Calculated properties

At the DFT (PBEsol) level, ordered Ta0.1Nb0.9 (110) (space group P4/mmm) (6.9 Å thick layer) shows a surface energy per unit area of 2.4 J m-2.
According to MGGAC, Ni substituting for Zn in TaZn2Al5 (space group C2/m) (25% Ni) has a density of states N(E) averaged over approximately E_F ± 0.4 eV of 0.319 states/eV per atom.
According to HISS, a (110) film of PtCuAl (about 8 Å thick, with Ni for the outermost Cu) has a WF of 4.6 eV.
At the HSE06+D3 level, InSbSe3 (space group Cmc2_1) shows a calculated smallest direct gap of 1.473 eV. Measurements on InSbSe3 (Pnma) find a band gap of 0.92 eV (optical measurement).
According to DFT-LDA, hydrogen on the oxygen site (3-fold site) in sodalite-type tetracalcium trialuminate (1/26 substitution) (remark: doubtful) has a net magnetic moment of the simulation cell (spin only) of 0.209 μ_B and a largest single-site spin moment (m_max) of 0.029 μ_B.
At the r2SCAN meta-GGA level, a neutral native platinum interstitial in La3PtSi3 (space group P-1) (28 atoms per supercell) shows a displacement d_max of the most displaced host atom of 0.555 Å.
According to DFT-LDA, PdAu6Cu (space group P4/mmm) has a density of states N(E) averaged over approximately E_F ± 0.4 eV of 0.313 states/eV per atom.
According to DFT (PBEsol), Pd3In (space group Pmmn) has a compression modulus of 173 GPa.